Calculated properties

An ultrathin sheet of MnCoO4 in C2/m, monoclinic (layer count 2) was studied in r²SCAN+D3(BJ), where its IP equals 8.16 eV.

The (0 0 1) surface of SnO2 in Pnma, orthorhombic (thickness t = 16.9 Å) was studied in vdW-DF2, where its IP equals 8.24 eV. Experiment gives SnO2 (rutile, P42/mnm) an ionisation energy of 8.5 eV.

The (11-20) surface of Rb2LiAlF6 in P-3m1 (5.9 Å film) was studied in HLE16, where its IP equals 8.96 eV.

An ultrathin sheet of In2Ga2SSe3 in Pm, monoclinic (layer number N = 1) was studied in mTASK (remark: doubtful), where its IP equals 6.26 eV.

The (1 1 0) surface of half-Heusler LiMgN (thickness t = 5.3 Å) was studied in r²SCAN+rVV10, where its IP equals 4.14 eV.

Within DFT-LDA, the (1 1 0) surface of tetragonal AgInSe2 (thickness t = 4.3 Å) is found to have an IP of 6.00 eV.

Within r²SCAN, the (11-20) surface of BaOsFeO6 in P312, trigonal (thickness t = 7.6 Å) is found to have an IP of 5.39 eV.

Within WC, the (100) surface of Na3GaI4 in I4/mmm (12.8 Å film) is found to have an IP of 4.85 eV.

Within r²SCAN, the (0001) surface of Bi2S3 in R-3c, rhombohedral (thickness t = 9.3 Å) is found to have an IP of 4.94 eV.

The (1 0 0) surface of ordered CdSe0.8Te0.2 in I-4, tetragonal (thickness t = 19.5 Å) was studied in DFT-LDA, where its IP equals 5.70 eV.

Within r²SCAN, the (101) surface of Rb2TeBr4I2 in I4/m (6.4 Å film) is found to have an IP of 6.31 eV.

Within HSE, the (0 0 1) surface of Na4UO5 in I4/m, tetragonal (thickness t = 4.6 Å) is found to have an IP of 5.20 eV.

Within HSE, the (11-20) surface of Ga2Al3PAs4 in R3m, rhombohedral (thickness t = 8.0 Å) is found to have an IP of 5.75 eV.

The (0 1 0) surface of Gd2Si2O7 in P21/c, monoclinic (thickness t = 16.5 Å) was studied in GGA-PBEsol, where its IP equals 6.14 eV.

Within HSE, the (1 0 0) surface of Na2ZnSiSe4 in I-4, tetragonal (thickness t = 16.6 Å) is found to have an IP of 6.37 eV.

The (11-20) surface of SnGe8C in R3m, rhombohedral (thickness t = 7.9 Å) was studied in HSE, where its IP equals 4.67 eV.

The (1 1 0) surface of GaAl2P3 in C2221, orthorhombic (thickness t = 15.5 Å) was studied in mBEEF, where its IP equals 5.99 eV.

Within GGA-PBEsol, the (1 0 0) surface of perovskite YGaO3 (thickness t = 8.3 Å) is found to have an IP of 6.21 eV.

Within GGA-PBEsol, the (10-10) surface of ordered Sn0.5Ge0.5 in P63mc, hexagonal (film thickness: 7.5 Å, termination: H) is found to have an IP of 4.56 eV.

Within PBE0@PBE, a sheet of W2SnS4Se2 (remark: doubtful) is found to have an IP of 6.37 eV.

Within SG4, an ultrathin sheet of Sb2SeTe2 in P2/m, monoclinic (layer count 3) is found to have an IP of 4.77 eV.

Within HSE, an ultrathin sheet of P2WO8 in P-3m1, trigonal (layer number N = 1) is found to have an IP of 11.00 eV.

The (0 1 0) surface of CdHg2Zn2Se5 in Imm2, orthorhombic (thickness t = 4.2 Å) was studied in HISS, where its IP equals 6.15 eV.

The (11-20) surface of KBiSeTe in R3m, rhombohedral (thickness t = 8.7 Å) was studied in DFT-LDA, where its IP equals 4.70 eV.

The (1 1 0) surface of ordered MgS0.5Te0.5 in I-42d, tetragonal (thickness t = 6.4 Å) was studied in HISS, where its IP equals 6.44 eV.

Within MS1, the (0001) surface of Ba3RuN3 in P63/m, hexagonal (thickness t = 10.9 Å) is found to have an IP of 2.22 eV.

A Sc atom occupying a Ca lattice site in a sheet of CaS2O6 (1 of 4 replaced) was studied in GGA-PBEsol, where its IP equals 2.83 eV.

A Se atom occupying an I lattice site in a sheet of RhClI2 (1 of 16 replaced) was studied in HSE12s, where its IP equals 6.73 eV.

Within DFT-LDA, a sheet of PtSe2Br2 is found to have an IP of 6.10 eV.

The (11-20) surface of BaPdSbO6 in P312 (10.5 Å film) was studied in mBEEF, where its IP equals 7.17 eV.

Within HISS+SOC, the (1 0 0) surface of In2GaAsSb2 in I-4m2, tetragonal (thickness t = 11.0 Å) is found to have an IP of 4.98 eV.

The (11-20) surface of HgZn2S3 in P3m1, trigonal (thickness t = 3.9 Å) was studied in HSE, where its IP equals 6.60 eV.